TaWMo2 [P2/m], -2% biaxial strain in the (001) plane by DFT-r2SCAN → volume 15.9 Å³ per atom
tetragonal Au₃In₃N₂Bi₂ [P4mm, #99] by DFT-PBE → volume 22.2 Å³ per atom
orthorhombic potassium lithium vanadium sulfide (K₂LiVS₄) [Fddd, #70], +2% isotropic strain within the (001) plane by PET-MAD-S 1.6 (machine-learned potential) → volume 26.4 Å³ per atom
trigonal strontium cadmium silicide (SrCd₂Si₂) [P3̄m1, #164] by PW91 → volume 25.8 Å³ per atom
Ni2Si [Pnma], -1.5% biaxial strain in the (001) plane by DFT-PBEsol → volume 10.5 Å³ per atom [lab value: unstrained Ni2Si (Pnma): volume = 10.92 Å³/atom (diffraction)]
hexagonal lutetium manganese gallium silicide (Lu₃Mn₃Ga₂Si) [P6̄, #174], -2% isotropic strain within the (0001) plane by PET-OMat-S (machine-learned potential) → volume 18.0 Å³ per atom [lab value: unstrained Lu3Mn3Ga2Si (P-62m): volume = 18.78 Å³/atom (diffraction)]
tetragonal tantalum molybdenum carbide (TaMoC₂) [P4/mmm, #123] by optB86b-vdW → volume 10.7 Å³ per atom
rhombohedral InGaPSb [R3m, #160] by PET-OMat-S (machine-learned potential) → volume 28.1 Å³ per atom
layered hexagonal aluminum nitride, +1.5% isotropic strain within the (101̄0) plane by DFT-r2SCAN → volume 9.9 Å³ per atom [lab value: unstrained AlN (P63mc): volume = 10.43 Å³/atom (diffraction)]
rhombohedral ordered InAs₀.₅Sb₀.₅ [R3m, #160] by DFT-PBEsol → volume 31.4 Å³ per atom
rhombohedral titanium cobalt chloride (TiCoCl₆) [R3, #146] by rVV10 → volume 22.8 Å³ per atom
cubic zirconium platinum germanide (ZrPtGe) [F4̄3m, #216], under an applied pressure of 6 GPa by DFT (LDA) → volume 18.1 Å³ per atom [lab value: ZrPtGe (Pnma) at ambient pressure: volume = 16.91 Å³/atom (295 K, diffraction)]
GaAlSb2 [R3m] by DFT-PBEsol → volume 29.8 Å³ per atom
cubic AcH₂ (actinium dihydride) [Fm3̄m, #225], ε_[111] = -1.5%, uniaxial by SevenNet-l3i5 (machine-learned potential) → volume 17.1 Å³ per atom
orthorhombic tantalum molybdenum arsenide (TaMo₃As₄) [Pmm2, #25] by DFT-PBE → volume 16.7 Å³ per atom
monoclinic sodium iron tin oxide (NaFeSn₂O₆) [C2/c, #15], ISPIN = 1 by DFT-PBEsol → volume 12.1 Å³ per atom